Compound; Space group; Case; Method; Remark; Result; measured
tetragonal Sr₂Rh₂GeSi; No. 99; (001) in-plane biaxial strain of -3%, no out-of-plane cell relaxation; MS2; -; DOS within ~0.2 eV of EF 0.498 states/eV per atom; -
hexagonal Mn-Sn compound Mn₃Sn; No. 194; under +2.4% shear between [0001] and [11̄00]; HSE06 hybrid DFT; -; "DOS within ~0.2 eV of EF 0.409 states/eV per atom; electron spin polarization in an energy window around EF -29.06 %; maximum local spin moment 3.585 Bohr magnetons"; unstrained Mn3Sn (P63/mmc): ordered moment = 3 μB (for Mn, by neutron diffraction)
tetragonal Nb-Ag compound Nb₃Ag₄; No. 139; -; DFT (PBEsol); -; DOS within ~0.2 eV of EF 0.652 states/eV per atom; -
ZrCrSe4; P2/m; -; SCAN; -; "DOS within ~0.2 eV of EF 0.414 states/eV per atom; electron spin polarization in an energy window around EF 46.04 %; maximum local spin moment 2.921 Bohr magnetons"; -
rhombohedral gold tin antimonide (Au₂SnSb₂); No. 166; -3% biaxial strain parallel to (0001); r2SCAN+SOC; -; DOS within ~0.2 eV of EF 0.441 states/eV per atom; -
orthorhombic Hf₃SiC; No. 63; -0.8% biaxial strain parallel to (001); r2SCAN meta-GGA; -; "DOS within ~0.2 eV of EF 0.477 states/eV per atom; energy relative to the unstrained structure 2.227 meV atom⁻¹; average of the two in-plane principal stresses (tension taken as positive) -2.714 GPa"; -
ZrPdAuTl; F-43m; -; DFT-LDA; -; "DOS within ~0.2 eV of EF 0.430 states/eV per atom; mean carrier speed at the Fermi energy 6.087 10⁵ m/s"; -
tetragonal Ta-Pd compound Ta₅Pd₂; No. 139; uniaxial strain ∥ [100]: +3.6%; DFT (PBEsol); -; "DOS within ~0.2 eV of EF 0.867 states/eV per atom; uniaxial stress σ (positive in tension) 4.322 GPa"; -
hexagonal Ti-Ta-Cu compound Ti₂TaCu₆; No. 191; at a pressure of 3 GPa; r2SCAN meta-GGA; -; DOS within ~0.2 eV of EF 0.459 states/eV per atom; -
cubic calcium iridium oxide (Ca₃IrO₆); No. 225; -; AM05; doubtful: the cells may be in different spin or electronic states, so their differences needn't come from the stated change; DOS within ~0.2 eV of EF 0.539 states/eV per atom; -
tetragonal ordered GaTe₀.₅S₀.₅; No. 123; at a pressure of 1 GPa; rSCAN; -; "DOS within ~0.2 eV of EF 0.322 states/eV per atom; mean carrier speed at the Fermi energy 9.363 10⁵ m/s"; -
bcc Sn; Im-3m; -; DFT-LDA; -; "DOS within ~0.2 eV of EF 0.593 states/eV per atom; mean carrier speed at the Fermi energy 14.36 10⁵ m/s"; -